- M'-YTaO4 (P2/c): BLYP E_form -3.43 eV/atom; vs experiment: formation enthalpy = -2067 kJ/mol (M' monoclinic, powder, 298 K, oxide melt solution calorimetry with literature oxide enthalpies)
- rynersonite (CaTa2O6), r²SCAN-relaxed geometry: HSE06 (remark: on the structure from r²SCAN, of the electrons alone, at long wavelengths) optical index n 2.06, Δn 0.157
- rhombohedral BiFeO3 (#161): B3LYP spin magnetic moment μS on the iron atom 3.85 μB; vs experiment: ordered moment = 3.8 μB (for Fe, approximate)
- HgIn2Se4 (I-4): vdW-DF2 calculated E_gap 0.28 eV; vs experiment: band gap = 1.45 eV
- zinc-blende BeSe: OFR2 V/N 17.1 Å^3/atom
- wulfenite (PbMoO4) (I41/a), on the r2SCAN structure: r2SCAN with independent particles and HSE06's gap, at 589 nm optical index n 2.36, Δn 0.107; vs experiment: refractive index = 2.38 (scheelite type, single crystal, at 633 nm), size of the birefringence = 0.122 (wulfenite, at 589 nm)
- sillenite-type Bi12TiO20: rVV10 elastic constant C33 120 GPa, elastic constant C44 24.4 GPa, elastic constant C66 24.4 GPa; vs experiment: C44 = 25 GPa (295 K, piezoelectric resonance)
- orthorhombic ZnGeN2, r²SCAN-relaxed geometry: DD-r2SCANH with spin-orbit coupling calculated minimum direct band gap 3.68 eV; vs experiment: band gap = 3.2 eV (powder, diffuse reflectance at room temperature)
- Mg3 N4 Si1 Sr1 (#88): revPBE+D3 unit-cell edge length a 11.437 Å, c-axis length 13.498 Å; vs experiment: a = 11.495, c = 13.512 Å (293 K, diffraction)
- calcite-type CdCO3: HSE06, Reuss's bound, as under hydrostatic pressure B0 95 GPa; vs experiment: bulk modulus = 97 GPa (calcite structure, powder, 300 K, high-pressure energy-dispersive XRD)
- lithium gadolinium fluoride LiGdF4 (#88): HSE06+D3 spin magnetic moment μS on the gadolinium atom 6.87 μB
- Rh: vdW-DF2 unit-cell edge length a 3.947 Å; vs experiment: a = 3.803 Å (296 K, X-ray diffraction)
- intermetallic MnPd (#221): rVV10 spin magnetic moment μS on the manganese atom 3.71 μB; vs experiment: MnPd (CuAuI type, P4/mmm): ordered moment = 4.4 μB (for Mn, 298 K, neutron diffraction)
- strontium manganese arsenide SrMn2As2 (#164): SCAN unit-cell edge length a 4.264 Å, c-axis length 7.225 Å; vs experiment: a = 4.296, c = 7.3 Å (trigonal CaAl2Si2-type, 300 K, hexagonal setting, powder XRD Rietveld)
- strontium iron arsenide SrFe2As2 (#139): PBE+D3 unit-cell edge length a 3.892 Å, c-axis length 11.877 Å; vs experiment: a = 3.929, c = 12.317 Å (ThCr2Si2 type, single crystal, 250 K, single-crystal x-ray diffraction)
- hexagonal Ti5Si3: BLYP unit-cell edge length a 7.550 Å, c-axis length 5.210 Å; vs experiment: a = 7.465 Å (hexagonal)